DFT results

PBE0 run on F6PoRb2 (Fm-3m, No. 225) finished: calculated least direct gap = 7.12 eV, density = 4.19 g/cm³, energy above competing phases = 86 meV/atom
r2SCAN+U run on brannerite CdO6V2 finished: magnetic moment = 0.0 μB per atom
r²SCAN run on AgBaSn (P-6m2, No. 187) finished: shear modulus = 20 GPa, Young's modulus = 51 GPa
r²SCAN run on ZnSi2P2 (I41/amd) finished: formation energy = -0.3 eV per atom
r²SCAN run on LaRuSi3 (I4mm, No. 107) finished: volume = 18 Å³ per atom
r2SCAN+U run on double perovskite Ba2MgMoO6 finished: calculated band gap = 2.5 eV; vs experimental value: band gap 2.7 eV (powder, diffuse reflectance)
r2SCAN+U+rVV10 run on Cl2Fe2O5Sr3 (I4/mmm, No. 139) finished: largest atomic moment = 3.75 μB, magnetisation = 0.00 T, lead of parallel spins over the best other order = -304 meV per magnetic atom; vs experimental value: ordered moment 4.4 μB (for Fe, at a low temperature, by neutron diffraction, on a powder)
r2SCAN+U run on CoCs2GaO4 (C2, No. 5) finished: magnetic moment = 0.0 μB per atom
r²SCAN run on B20 CoSi (P213, No. 198) finished: lowest plasma frequency of any direction = 0.88 eV, highest plasma frequency of any direction = 0.88 eV, root-mean-square Fermi velocity = 1.49 10⁵ m/s, resistivity times mean free path = 114.2 10⁻¹⁶ Ω m², resistivity times mean free path, along the best axis = 114.2 10⁻¹⁶ Ω m², resistivity times mean free path, along the worst axis = 114.2 10⁻¹⁶ Ω m²
r²SCAN run on BaCrHO2 (Amm2, No. 38) finished: magnetic moment = 0.0 μB per atom
r²SCAN run on Mo3O8Zn2 (R3m, No. 160), ISPIN = 1 finished: formation energy = -1.9 eV per atom
PBEsol, harmonic run on AlF7ScTl (Pm, No. 6), element: Tl finished: lowest optical phonon at Γ (negative if imaginary) by PBEsol = 23 cm⁻¹, highest phonon at Γ without the LO shift by PBEsol = 631 cm⁻¹, lowest phonon among the waves that double the cell (negative if imaginary) by PBEsol = 14 cm⁻¹, most imaginary phonon (negative, or 0 if there is none) by PBEsol = 0 cm⁻¹, top of the phonon spectrum by PBEsol = 691 cm⁻¹, mean phonon frequency by PBEsol = 280 cm⁻¹
r²SCAN run on Al11LiP10Te2 (P1, No. 1) finished: density = 2.77 g/cm³, energy above competing phases = 66 meV/atom, cohesive energy = 4.01 eV/atom
r2SCAN+rVV10 run on RbNa2AuSi4 (Pmmn) finished: volume = 25 Å³ per atom
GGA-PBE run on Cs2Al2S3Br2 (P-1) finished: magnetic moment = 0.0 μB per atom
r2SCAN+rVV10 run on CoTaTe (P4/nmm, No. 129) (remark: the magnetic order is undecided) finished: largest atomic moment = 1.02 μB, magnetisation = 0.11 T, size of the spin polarisation at Fermi level = 38 %, lead of parallel spins over the best other order = 1.8 meV per magnetic atom
GGA-PBEsol run on AsH6LiO6 (R3, No. 146), compare: mixture finished: band gap in PBEsol = 4.25 eV
GGA-PBE run on BeFe2 (I4/mcm, No. 140) finished: calculated band gap = 0.0 eV
r²SCAN run on CsAlO2 (P2/m) finished: volume = 18 Å³ per atom; vs experimental value: CsAlO2 (Fd-3m): volume 16.60 Å³/atom (diffraction)
HSE run on O3SbTa (P-1, No. 2) finished: calculated band gap = 2.0 eV
r2SCAN+U run on F6MoRb2 (Cmc21, No. 36) (remark: the magnetic order is undecided) finished: magnetic moment = 0.2 μB per atom
r2SCAN+U run on NaNiO2 (I-42d, No. 122) finished: volume = 13 Å³ per atom; vs experimental value: NaNiO2 (C2/m): volume 9.98 Å³/atom (diffraction)
GGA-PBE run on AuF8Pb (C2/m, No. 12) finished: calculated least direct gap = 0.60 eV
r²SCAN run on ZnNi(CN)2 (P-4m2) (remark: the magnetic order is undecided) finished: magnetic moment = 0.0 μB per atom
r²SCAN run on Ge3Hf5Rh (P63/mcm, No. 193) finished: formation energy = -0.7 eV per atom
r2SCAN+rVV10 run on EuKS2 (R-3m, No. 166) finished: volume = 27 Å³ per atom; vs experimental value: volume 26.45 Å³/atom (302 K, diffraction)
RPBE run on BeGeSc (I41md, No. 109), compare: elements finished: volume in RPBE = 16.21 Å³ per atom, formation energy in RPBE = -0.543 eV per atom
r²SCAN run on GeS4Yb2 (P21/m, No. 11) finished: density = 5.81 g/cm³, energy above competing phases = 110 meV/atom, cohesive energy = 4.31 eV/atom
r2SCAN+U run on Lu4CoMnO8 (P2/m) finished: volume = 12 Å³ per atom
HSE run on NaLiAlSb (F-43m) finished: formation energy = -0.1 eV per atom
r2SCAN+U run on La3NiO6 (C2/m, No. 12) finished: calculated least direct gap = 1.78 eV
r²SCAN run on AsNi4Zn3 (Im-3m, No. 229) finished: volume = 12 Å³ per atom